DFT results

With r²SCAN, we obtain for ScNi₂B₂C (scandium nickel borocarbide) (I4/mmm) a V/N of 10.0 A^3/atom.
Calculations on the calcium erbium tantalum oxide Ca₂ErTaO₆ (R3) with r²SCAN yield a V/N of 13.3 A^3/atom.
With r2SCAN+U, we obtain for orthorhombic FeLuO₃ a V/N of 11.0 A^3/atom. As measured, it has a volume of 10.94 Å³/atom (diffraction).
With r²SCAN, we obtain for the Ta-Zn-Ga-Al compound TaZnGaAl (Pmmm) a V/N of 15.2 A^3/atom.
Calculations on Cu₄Bi₂Sb₂O₄S₅ (I4/mmm) with r2SCAN+rVV10 yield a V/N of 16.3 A^3/atom.
Calculations on B₅AsP₄ (R3m) with HSE06+D3 yield a V/N of 11.6 A^3/atom.
With r2SCAN+rVV10, we obtain for LiAlSiTe4 (I-4) a V/N of 31.4 A^3/atom.
With HSE06, we obtain for CaLaAlSiN4 (I-4) a V/N of 12.9 A^3/atom.
Calculations on the hafnium indium aluminum carbide Hf₄In₃AlC₂ (P6̄m2) with r2SCAN+rVV10 yield a V/N of 18.7 A^3/atom.
With r²SCAN, we obtain for Zr6PtCd (Pm-3) a V/N of 21.1 A^3/atom.
Calculations on the Na-Pt-Ag-Sn compound Na₃PtAg₂Sn₃ (Cmc2₁) with r²SCAN yield a V/N of 21.8 A^3/atom.
With r²SCAN, we obtain for LaCoGe (P4/nmm) (no spin) a V/N of 20.7 A^3/atom. In experiments on LaCoGe (P4/nmm), the volume is 20.60 Å³/atom (diffraction).
With r²SCAN, we obtain for the Sr-Au compound SrAu₅ (P6/mmm) a V/N of 21.3 A^3/atom. As measured, it has a volume of 21.10 Å³/atom (diffraction).
With r²SCAN, we obtain for the Ni-Pt compound NiPt (P3̄m1) a V/N of 13.4 A^3/atom.
With HSE06, we obtain for SnWO₄ (tin tungstate) (P2₁3) a V/N of 18.2 A^3/atom. In the lab, SnWO4 (Pnna) shows a volume of 13.65 Å³/atom (diffraction).
With r²SCAN, we obtain for Bergman phase Al₃Zn₉Mg₈ a V/N of 17.0 A^3/atom.